ScInN2 (P4/mmm) by GW (G0W0@PBE) => calculated smallest direct gap 1.771 eV
CaHfS3 (calcium hafnium sulfide) (P3m1) by HSE06 => calculated smallest direct gap 2.356 eV
Pb2SeTe (R-3m) by B3LYP => calculated smallest direct gap 1.602 eV [experiment: PbSe0.5Te0.5 (alloy, Fm-3m): band gap 0.3 eV (300 K, optical gap)]
GeSi7 (Cm), under an applied pressure of 1 GPa by HSE06 => calculated smallest direct gap 1.537 eV